| Compound | Symmetry | Method | Formation energy per atom [eV/atom] | experiment |
|---|---|---|---|---|
| cubic trisodium phosphate | P$\bar{4}$3n, No. 218 | r2SCAN | -2.33 | Na3PO4 (P-421c): formation enthalpy -460 kcal/mol (298 K) |
| monoclinic ScZr$_2$Po$_4$Te$_2$ | C2/m, No. 12 | r2SCAN+rVV10 | -0.90 | - |
| tetragonal thorium sulfide Th$_3$S$_2$ | I4/mmm, No. 139 | PBE | -1.38 | - |
| trigonal scandium gallium oxide Sc$_5$Ga$_7$O$_{18}$ | P31m, No. 157 | r2SCAN | -2.80 | - |
| cubic bismuth nickel selenide BiNiSe | P2$_1$3, No. 198 | r2SCAN+rVV10 | -0.28 | - |
| monoclinic strontium rhodium tantalum oxide Sr$_2$RhTaO$_6$ | C2/m, No. 12 | r2SCAN | -2.75 | - |
| hexagonal actinium gallium germanide AcGaGe | P$\bar{6}$m2, No. 187 | r2SCAN | -0.76 | - |
| monoclinic silver copper oxide AgCuO$_2$ | C2/m, No. 12 | r2SCAN+rVV10 | -0.52 | - |
| triclinic La$_6$O$_8$(O$_2$) | P$\bar{1}$, No. 2 | r2SCAN | -3.46 | - |
| mertieite-II (Pd$_8$Sb$_3$) | - | r2SCAN | -0.45 | - |
| rhombohedral bismuth triborate | R$\bar{3}$, No. 148 | r2SCAN | -2.26 | - |
| tetragonal cesium tin fluoride Cs$_2$SnF$_4$ | I4mm, No. 107 | r2SCAN+rVV10 | -2.74 | - |
| monoclinic HgFe$_{12}$O$_{13}$Cl$_{12}$ | Pm, No. 6 | r2SCAN+U+rVV10 | -1.36 | - |
| NaMgH3 | R-3 | r2SCAN | -0.28 | NaMgH3 (Pnma): formation enthalpy -145 kJ/mol (from hydrogen's equilibrium pressures) |
| PbZnF6 | R-3 | r2SCAN | -2.29 | - |
| RbCu2I3 | Cmcm | r2SCAN+rVV10 | -0.69 | - |
| epsilon-TiH2 | I4/mmm | r2SCAN+rVV10 | -0.57 | formation enthalpy -144 kJ/mol (the most negative of five values that differ by 15%) |
| rhombohedral strontium magnesium tin oxide Sr$_3$MgSnO$_6$ | R$\bar{3}$c, No. 167 | PBEsol | -2.56 | - |
| trigonal yttrium aluminum carbide Y$_3$Al$_4$C$_5$ | P3m1, No. 156 | r2SCAN | -0.35 | - |
| tetragonal cesium sodium lanthanum bromide | I4/m, No. 87 | r2SCAN | -2.13 | - |
| LuPt | Cmcm | PBE | -1.25 | LuPt (Pnma): formation enthalpy -236.8 kJ/mol, or -1.227 eV/atom (298 K, high temperature calorimetry) |
| Y2Pd2In | P4/mbm | r2SCAN | -0.92 | - |
| monoclinic titanium copper phosphide Ti$_2$Cu$_3$P$_4$ | Pm, No. 6 | r2SCAN | -0.60 | - |
| monoclinic beryllium tungsten sulfide BeW$_2$S$_7$ | C2, No. 5 | r2SCAN+rVV10 | -0.47 | - |
| LuOF | R-3m | r2SCAN+D4 | -4.07 | - |
| monoclinic BiBr$_2$Cl | C2/m, No. 12 | HSE06+D3 | -0.86 | - |
| orthorhombic copper aluminum ditelluride | Pna2$_1$, No. 33 | r2SCAN | -0.42 | - |
| tetragonal LuCo$_2$B$_2$C | I4/mmm, No. 139 | r2SCAN | -0.42 | - |
| tetragonal rhenium aluminum silicide ReAlSi | I4mm, No. 107 | r2SCAN | -0.51 | - |
| Li2ThTe3 | R-3 | r2SCAN+rVV10 | -1.28 | - |
| monoclinic AgPo$_2$I | P2$_1$/c, No. 14 | r2SCAN+rVV10 | -0.12 | - |
| tetragonal intermetallic CsPt$_5$GaPb$_2$ | P4/mmm, No. 123 | r2SCAN+rVV10 | -0.36 | - |